Calculated properties

VLi2Br2Cl2 [Cmmm] by DFT-r2SCAN => incompressibility 26 GPa
NaTe4 [P-1] by r²SCAN+rVV10 => heat of formation -0.3 eV atom⁻¹
LaMoAsH [P4/nmm] by DFT-r2SCAN => heat of formation -0.8 eV atom⁻¹
Mg2PoTe [Pbam] by r²SCAN+rVV10 => density ρ 4.58 g/cm^3, decomposition energy ΔEd (compound minus competing phases) 19 meV atom⁻¹, cohesive energy 3.01 eV atom⁻¹
CuCs4O4 [P-1] by DFT-r2SCAN => V/N 25 Å3/atom
EuPtAl2 [Cmcm] by DFT-r2SCAN => incompressibility 69 GPa
CsPd2Hg3 [P6/mmm] by PBEsol, from the elastic constants => polycrystalline longitudinal sound velocity 2.70 km s⁻¹, S-wave velocity VS of the polycrystalline aggregate 1.27 km s⁻¹, Debye temperature (TD) derived from the elastic tensor 136 K
2H-CrCuO2 by DFT-r2SCAN => V/N 11 Å3/atom; vs expt.: volume = 10.92 Å³/atom (diffraction)
beta-KSiH3 by DFT-r2SCAN => net magnetization 0.0 Bohr magnetons per atom
GaIrV4C2 [P-6m2] by DFT-r2SCAN => incompressibility 237 GPa
Ru2TbSi2 [I4/mmm] by DFT-r2SCAN (remark: 4f levels left out) => theoretical E_gap 0.0 eV
VThO4 [I4_1/amd], element: Li by DFT-r2SCAN => maximum strain on full Li insertion 2.3 %, average lithium insertion voltage 1.17 V, Li insertion capacity 76 mAh/g
elpasolite CrNaK2F6 by DFT-r2SCAN => V/N 14 Å3/atom; vs expt.: volume = 14.17 Å³/atom (293 K, diffraction)
Sr(OH)Cl·2H2O [Cm] by r²SCAN+rVV10 => heat of formation -1.6 eV atom⁻¹
CdPt2Lu [I4/mmm] by DFT-r2SCAN => net magnetization 0.0 Bohr magnetons per atom
Sn2Ni2La [P4/nmm] by DFT-PBE => V/N 21 Å3/atom
CsSrAs [P4/nmm] by DFT-r2SCAN => theoretical lowest direct bandgap 1.59 eV
Ba(OH)F·H2O [Pmm2] by r²SCAN+rVV10 => density ρ 4.59 g/cm^3, decomposition energy ΔEd (compound minus competing phases) 50 meV atom⁻¹, cohesive energy 4.30 eV atom⁻¹
Ir3FeMn4H [P4/mmm] by DFT-r2SCAN => heat of formation -0.3 eV atom⁻¹
Bi4ZnLa2 [P-4m2] by DFT-r2SCAN => incompressibility 54 GPa
AsO2 [C2/c] by r²SCANh => heat of formation -1.1 eV atom⁻¹; vs expt.: As2O4 (phase not stated): formation enthalpy = -189.7 kcal/mol (298 K)
CdHgO2 [C2/m] by r²SCANh => V/N 16 Å3/atom; vs expt.: volume = 15.04 Å³/atom (diffraction)
Be4YKN4 [P4/mcc] by r²SCAN+rVV10 => incompressibility 127 GPa
TlCsGe2Br6 [Fm-3m] by HSEsol => heat of formation -0.9 eV atom⁻¹
Ba3Sn2O5(OH)4 [C2/m] by r²SCAN+rVV10 => density ρ 6.19 g/cm^3, decomposition energy ΔEd (compound minus competing phases) 36 meV atom⁻¹, cohesive energy 4.82 eV atom⁻¹
LuCsOF2 [P4/mmm] by DFT-PBE => heat of formation -3.2 eV atom⁻¹
RbF2 [I4/mmm] by DFT-HSE06 => net magnetization 0.0 Bohr magnetons per atom
Ni4Ti3Ca3Si4 [P-3m1] by DFT-PBE => V/N 20 Å3/atom
hexagonal LiKSO4 by DFT-HSE06 => theoretical E_gap 7.2 eV
Rh2LaSi2 [I4/mmm] by DFT-r2SCAN => incompressibility 131 GPa
AgB5S8 [Imm2] by DFT-r2SCAN => heat of formation -0.3 eV atom⁻¹
Li3SbSe4 [P-43m] by DFT-HSE06 => V/N 25 Å3/atom